Formula  Space group  experiment  Theory  Mean atomic volume [Å3/atom]
Ni2In-type Mg2Sn  P63/mmc  Mg2Sn (Fm-3m): volume = 25.73 Å³/atom (diffraction)  DFT (LDA)  23.2